Calculations on Zr3Ag4Zn2 [Cccm] with r2SCAN+rVV10, Reuss's bound at 300 K yield a r2SCAN-calculated K<sub>Reuss</sub> at room temperature of 111.4 GPa.
With r2SCAN, Reuss's bound at 300 K, we obtain for MgTi4N5 [Immm] a r2SCAN-calculated K<sub>Reuss</sub> at room temperature of 255.6 GPa.
Calculations on CoNi<sub>3</sub>Si<sub>8</sub> [Pm-3m, #221] with r2SCAN, Reuss's bound at 300 K yield a r2SCAN-calculated K<sub>Reuss</sub> at room temperature of 166.9 GPa.
Calculations on ordered Ge<sub>0.1875</sub>Si<sub>0.8125</sub> [P1, #1] with r2SCAN, Reuss's bound at 300 K yield a r2SCAN-calculated K<sub>Reuss</sub> at room temperature of 90.4 GPa.
Calculations on CaMn<sub>2</sub>As<sub>2</sub> [P-3m1, #164] with r2SCAN, Reuss's bound at 300 K yield a r2SCAN-calculated K<sub>Reuss</sub> at room temperature of 56.1 GPa.
Calculations on ScNi2Al [Fm-3m] with r2SCAN, Reuss's bound at 300 K yield a r2SCAN-calculated K<sub>Reuss</sub> at room temperature of 137.2 GPa.
With r2SCAN, Reuss's bound at 300 K, we obtain for B2AsP [P-4m2] a r2SCAN-calculated K<sub>Reuss</sub> at room temperature of 150.3 GPa.
With r2SCAN, Reuss's bound at 300 K, we obtain for Y<sub>3</sub>Cu<sub>5</sub> [Cmcm, #63] a r2SCAN-calculated K<sub>Reuss</sub> at room temperature of 67.5 GPa.
Calculations on Ca<sub>2</sub>RuO<sub>4</sub> [P2<sub>1</sub>/c, #14] with r2SCAN, Reuss's bound at 300 K yield a r2SCAN-calculated K<sub>Reuss</sub> at room temperature of 130.0 GPa.
With r2SCAN, Reuss's bound at 300 K, we obtain for Ca2Ni3O8 [C2/m] a r2SCAN-calculated K<sub>Reuss</sub> at room temperature of 140.4 GPa.
Calculations on Fe<sub>5</sub>Ga<sub>3</sub>Ge<sub>2</sub> [Cmcm, #63] with r2SCAN, Reuss's bound at 300 K yield a r2SCAN-calculated K<sub>Reuss</sub> at room temperature of 114.3 GPa.
Calculations on GeSi<sub>2</sub>O<sub>6</sub> [C2, #5] with r2SCAN, Reuss's bound at 300 K yield a r2SCAN-calculated K<sub>Reuss</sub> at room temperature of 40.0 GPa.
With r2SCAN, Reuss's bound at 300 K, we obtain for YB4 [P4/mbm] a r2SCAN-calculated K<sub>Reuss</sub> at room temperature of 175.7 GPa. Experimentally, YB4 (P4/mbm) has a bulk modulus of 185 GPa (powder, high-pressure X-ray diffraction).
Calculations on Bi3Sb [R3m] with r2SCAN+rVV10, Reuss's bound at 300 K yield a r2SCAN-calculated K<sub>Reuss</sub> at room temperature of 29.2 GPa.
With r2SCAN, Reuss's bound at 300 K, we obtain for Ti<sub>2</sub>MoCu [Fm-3m, #225] a r2SCAN-calculated K<sub>Reuss</sub> at room temperature of 160.0 GPa.
With r2SCAN, Reuss's bound at 300 K, we obtain for Mo<sub>2</sub>GaC MAX phase [P6<sub>3</sub>/mmc, #194] a r2SCAN-calculated K<sub>Reuss</sub> at room temperature of 194.6 GPa.